WC run on palladium ditelluride, film with its surfaces parallel to the (10-10) planes, around 11 angstroms thick, outermost tellurium swapped out for selenium finished: work function = 5.24 eV
PBEsol+D3(BJ) run on rock-salt lanthanum monosulfide (space group Fm-3m, #225) finished: V/N = 23.7 A^3/atom; vs experiment: volume = 25.08 Å³/atom (diffraction)
DFT-PBEsol run on magnesium oxide(001), 6.3 Å slab finished: E_surf = 1.01 J/m^2; vs experiment: surface energy = 1.2 J/m² (rock-salt, (001) face)
DFT (r2SCAN) run on SnSi4GeC6 (space group Cm) finished: directionally averaged hole effective mass (harmonic mean) = 0.480 m_0, formation energy referenced to the Cm phases of SnSi5C6 and SnGe5C6 = 9.337 meV/atom
DFT-PBE run on Ge7C (space group P-3m1, #164) finished: density of electronic states g(E) within roughly 0.4 eV on either side of the Fermi level = 0.126 states/eV per atom
DFT-PBE run on HfCoSi, film with its surfaces parallel to the (110) planes, approximately 8 Å thick, indexed in the unit cell of the ordered structure finished: lattice parameter a = 4.092 angstrom, b = 5.787 angstrom, average nearest-neighbour interatomic distance = 2.376 angstrom, out-of-plane distance between the outermost atoms = 6.154 angstrom
DFT (r2SCAN) run on Pd4Au3Ag2In3 (space group Imm2), Hg substituting for In (next to 3 Ag, 4 Au and 5 Pd), 16.7% Hg finished: lattice parameter a = 4.130 angstrom, b = 12.48 angstrom, cell length c = 8.003 angstrom, doped-site bond distance d_avg, averaged over the 12 nearest neighbours = 2.911 angstrom, atomic volume change ΔΩ/Ω0 = 0.025 %
DFT (LDA) run on Cd3F2Br4(100) (space group I4/mmm, #139), 7.9 Å slab finished: calculated energy gap = 2.36 eV
DFT (r2SCAN) run on HfTiC2 (space group R-3m, #166), neutral V_Hf defect, 28-atom host supercell finished: mean outward relaxation of the nearest neighbours around the defect = 0.082 angstrom, max. displacement of host atoms = 0.083 angstrom
r²SCAN+D3(BJ) run on Mg2SnSiO6 (space group R3, #146), B_Si defect, site fraction 1/4 finished: total spin magnetic moment of the cell = 1 Bohr magnetons, maximum atom-resolved spin moment = 0.234 Bohr magnetons
DFT (r2SCAN) run on beta-manganese dioxide, Sn_Mn defect, site fraction 1/8 finished: density of electronic states g(E) within roughly 0.4 eV on either side of the Fermi level = 0.024 states/eV per atom, spin polarisation of the electronic states near the Fermi level = 14.37 %, total spin magnetic moment of the cell = 3 Bohr magnetons, maximum atom-resolved spin moment = 2.445 Bohr magnetons
DFT-PBEsol run on CoAg (space group P-6m2), (11-20) surface, 5.3 Å film finished: E_surf = 1.36 J/m^2
DFT-PBE run on BeGePAs (space group R3m, #160) finished: density of electronic states g(E) within roughly 0.2 eV on either side of the Fermi level = 0.082 states/eV per atom
DFT-PBEsol run on Al5P4As(100) (space group Imm2, #44), 3.9 Å slab finished: calculated direct band gap = 2.194 eV
hybrid DFT (HSE06) run on HfSn3S8 (space group P2/m, #10), As_S defect (site 2 of 4), 12.5% As substitution finished: calculated E_gap (HOMO-LUMO) = 0.000 eV
DFT-PBE run on MoRuGe2(100) (space group P21, #4), 4.9 Å slab finished: calculated energy gap = 0.00 eV
DFT-PBE run on Mg5CdO6 (space group C2/m, #12) finished: V/N = 10.3 A^3/atom
DFT-PBEsol run on Al2AsSb (space group P-4m2, #115), Sn_As defect, site fraction 1/8 (remark: doubtful) finished: substitutional energy = 1.63 eV
DFT-PBE run on MnFe6 (space group C2/m, #12) (remark: doubtful) finished: V/N = 10.9 A^3/atom
DFT-PBEsol run on Ba2WTeO8 (space group I-4) (remark: doubtful: it includes the strain energy of another functional's geometry) finished: formation energy referenced to the I41/a phases of BaWO4 and BaTeO4 = 0.648 meV/atom
DFT-PBE run on BaTiTe2H2 (space group Pmm2, #25), (100) biaxial strain ε∥ = +0.75%, ordered-cell indexing finished: lattice parameter a = 3.831 angstrom, b = 4.232 angstrom, cell length c = 7.642 angstrom
PBE+D3(BJ) run on Sb2SeTe2 (space group P1), neutral Te-on-Se antisite (3-fold site), 30-atom cell finished: calculated E_gap (HOMO-LUMO) = 0.119 eV
DFT (LDA) run on arsenic triselenide (space group C2/m, #12), 2D form, 1 ML finished: electron affinity = 4.67 eV
DFT-PBE run on La3ScGe3(11-20) (space group P-6m2, #187), 7.0 Å slab finished: density of electronic states g(E) within roughly 0.2 eV on either side of the Fermi level = 0.813 states/eV per atom